| Crystal | Space group | System | Functional | Result | experiment |
|---|---|---|---|---|---|
| Fe7Si4 | P-6m2 | - | GGA-PBE | mean atomic volume 12 Å³ per atom | - |
| MoS<sub>2</sub> | - | nanosheet | r²SCAN | computed direct band gap 1.774 eV | - |
| AlN | - | nanosheet | PET-OMAD-S (machine-learned potential) | wavenumber of the lowest-lying optical phonon at the Brillouin zone centre (negative if imaginary) 370.5 cm^-1 | - |
| ordered GaTe<sub>0.25</sub>Se<sub>0.25</sub>S<sub>0.5</sub> | P3m1, No. 156 | - | optB86b-vdW | mean atomic volume 25 Å³ per atom | - |
| ordered AlP<sub>0.5</sub>Sb<sub>0.5</sub> | P3m1, No. 156 | -0.5% strain applied along the [11-20] axis | PET-OMAD-S+D3(BJ) (machine-learned potential) | mean atomic volume 24 Å³ per atom | - |
| HgGaSe<sub>2</sub> | I222, No. 23 | constrained to the InGaSe<sub>2</sub> lattice | GGA-PBE | mean nearest-neighbor separation 2.695 angstrom; d<sub>avg</sub> (Hg site to first-shell neighbours) 3.198 angstrom | - |
| RuCo5 | Amm2 | - | GGA-PBEsol | a-axis length 3.993 angstrom; b 2.509 angstrom; length of lattice vector c 12.96 angstrom; ρ<sub>calc</sub> 10.12 g/cm³; mean nearest-neighbor separation 2.446 angstrom; d<sub>min</sub>(Co–first shell) 2.418 angstrom | - |
| alpha-PbO2-type SnO2 | Pbcn | - | MACE-MPA-0 (machine-learned potential) | mean atomic volume 12 Å³ per atom | SnO2 (P42/mnm): volume 11.92 Å³/atom (diffraction) |